Calculated properties

HgZnMg₂Se₄ in Cm, monoclinic / MS1 (remark: doubtful: the cell isn't fully relaxed) / average volume per atom: 26.3 Å3/atom
ZrICl in Cm, monoclinic / DFT (LDA) / average volume per atom: 26.0 Å3/atom
Ta3W2Mo in P4/mmm / MACE-MPA-0 (machine-learned potential) / average volume per atom: 17.0 Å3/atom
Al₂Ga₃N₂P₃ in Cm, monoclinic / PET-OMat-S (machine-learned potential) / average volume per atom: 16.5 Å3/atom
Cr₄Ta₄Ti₃Hf in P2/m, monoclinic / SevenNet-0 (machine-learned potential) / average volume per atom: 15.9 Å3/atom
Cd₂STe in Pmn2₁, orthorhombic / PET-OMAD-S+D3(BJ) (machine-learned potential) / average volume per atom: 28.1 Å3/atom
PdCo₅Mn₄ in P4/mmm, tetragonal / PET-OMat-S (machine-learned potential) / average volume per atom: 11.9 Å3/atom
In₆Rh₇PtSc₂ in Pm, monoclinic / hybrid DFT (HSE06) / average volume per atom: 16.5 Å3/atom
SbAsN₂O₂ in P1, triclinic / DFT (r2SCAN) / average volume per atom: 17.3 Å3/atom
Nb₂ScSi₂ in P4/mbm, tetragonal / SevenNet-l3i5 (machine-learned potential) / average volume per atom: 16.9 Å3/atom
Ni6Co3Cu2Al in Immm / EAM (force field) / average volume per atom: 11.4 Å3/atom
tetragonal perovskite lead titanium oxide / DFT (r2SCAN) (remark: doubtful: it relaxed to a cell whose proportions differ from the given one's by over 8%) / average volume per atom: 13.0 Å3/atom; vs observed: volume 12.67 Å³/atom (158 K, diffraction)